First-principles data

hybrid DFT (HSE06) run on Rb2Te5 (C2/m, monoclinic) finished: computed Eg (direct) = 1.239 eV
DFT (PBEsol) run on lead diselenide (I4/mcm, tetragonal), under uniaxial strain of +1.5% in the [100] direction finished: cell volume per atom = 26.2 A^3/atom
r2SCAN+D3(BJ)-ATM run on Cs2GeF2Cl4 (I4/mmm, tetragonal) (remark: doubtful) finished: harmonic mean of the directional hole effective masses = 1.639 m₀
DFT (LDA) run on Ti3O (R-3c, rhombohedral) finished: cell volume per atom = 12.9 A^3/atom; vs expt.: Ti3O (P-31c): volume 13.72 Å³/atom (diffraction)
DFT (PBEsol) run on PdRuTi4 (P4/mmm, tetragonal) finished: enthalpy of formation = -0.50 eV atom⁻¹
rVV10 run on BiSbOS2 (P4/nmm), +3% biaxial strain in the (001) plane finished: energy relative to the unstrained structure = 19.62 meV/atom, half-trace of the in-plane stress tensor (compression negative) = 4.545 GPa
hybrid DFT (HSE06) run on BiTi3 (P63/mmc, hexagonal) finished: density of states within about 0.4 eV of the Fermi energy = 0.953 states/eV per atom, highest Γ-point phonon frequency of the simulation cell = 265.6 cm^-1
DFT (r2SCAN) run on InTi3 (Pm-3n, cubic) finished: density = 5.968 g/cm³, average nearest-neighbor distance ⟨dNN⟩ = 2.697 Å, cell parameter a = 5.239 Å, ⟨dNN⟩ (In site, 12-fold coordination) = 2.929 Å
RPA@r2SCAN run on TaWS3Te (P3m1) finished: enthalpy of formation = -0.87 eV atom⁻¹
r2SCAN+SOC run on PdSr3Ba2 (Immm, orthorhombic), -0.8% equibiaxial strain in (001) finished: cell volume per atom = 50.5 A^3/atom
MS2 run on Au3Ir (Pm-3m, cubic) finished: enthalpy of formation = 0.39 eV atom⁻¹
SevenNet-0 (machine-learned potential) run on TaBa2O4 (I4/mmm, tetragonal), at p = 6 GPa (remark: without LO-TO splitting) finished: highest phonon wavenumber at q = 0 (without LO–TO splitting) = 534 cm^-1